Computed values

Within DFT (r2SCAN), La5Y2Ga7O21 in R3 is found to have an atomic volume of 11.6 A^3/atom.
The (110) surface of V6IrSi in Pm-3 was studied in DFT (r2SCAN), where its surface formation energy equals 3.08 J m⁻².
W$_{3}$Ni$_{2}$Cs$_{2}$O$_{12}$ in C2/m, #12 was studied in r2SCAN+U, where its maximum local magnetic moment equals 1.69 Bohr magnetons, its saturation magnetization equals 0.00 T and its E(lowest non-FM order) − E(FM) equals -1 meV per magnetic atom.
A (110)-oriented surface of MgAg$_{2}$GeS$_{4}$ in Pc, #7 was studied in DFT (r2SCAN), where its surface formation energy equals 0.35 J m⁻².
Within HSEsol, Sn$_{4}$CuSe$_{4}$I in P3m1, #156 is found to have a calculated minimum direct energy gap of 0.61 eV, a calculated density of 6.14 g/cm³ and an energy relative to the most stable decomposition products of 62 meV per atom.
Ta$_{3}$CuO$_{8}$ in Ibam, #72 (temperature: 300) was studied in DFT (r2SCAN), where its r2SCAN-BTE phonon thermal conductivity at 300 K, maximised over all directions equals 5.77 W m-1 K-1, its mean κ$_{lat}$ at 300 K with no phonon–isotope scattering (r2SCAN phonon BTE) equals 4.59 W m-1 K-1, its proportion of heat-carrying phonon scattering due to four-phonon interactions in an r2SCAN BTE calculation at 300 K equals 8.7 %, its Λ$_{50}$ at 300 K (phonon BTE, r2SCAN) equals 10.5 nm, its κ$_{lat}$ along the a axis at 300 K from the phonon Boltzmann equation in r2SCAN equals 5.77 W m-1 K-1 and its lattice thermal conductivity along the b axis at 300 K (BTE, r2SCAN) equals 4.41 W m-1 K-1.
Sc$_{12}$Ni$_{3}$N$_{12}$H$_{2}$ in P2$_{1}$/m, #11 was studied in DFT (r2SCAN), where its heat of formation equals -1.78 eV/atom.
Sc3MoN4 in P2/c (gap: HSE06, wavelength: 589, thickness: 500) was studied in r2SCAN with independent particles and HSE06's gap, where its polarization-dependent absorption edge shift equals 0.12 eV, its abs. coeff. (589 nm) equals 61.77 per μm, its theoretical maximum solar cell efficiency for a film 500 nm thick equals 20.3 % and its ε$_{∞}$ (IPA) equals 15.35.
Within DFT (r2SCAN), SnHfRb$_{2}$Cs$_{6}$O$_{8}$ in Pc, #7 is found to have a r2SCAN-BTE phonon thermal conductivity at 300 K, maximised over all directions of 0.60 W m-1 K-1.
V$_{2}$LuLaO$_{6}$ in P2$_{1}$, #4 was studied in r2SCAN+U, where its atomic volume equals 11.6 A^3/atom.
MgCu$_{2}$O$_{3}$ in Pmmn, #59 was studied in r2SCAN+U, where its calculated minimum direct energy gap equals 2.10 eV. When MgCu2O3 (Pmmn) is measured, the band gap is 1.0 eV.
Within DFT-PBEsol, CaTiTa2V2Co2Ru3Sb6 in P3m1 is found to have a calculated band gap E$_{g}$ of 0.11 eV.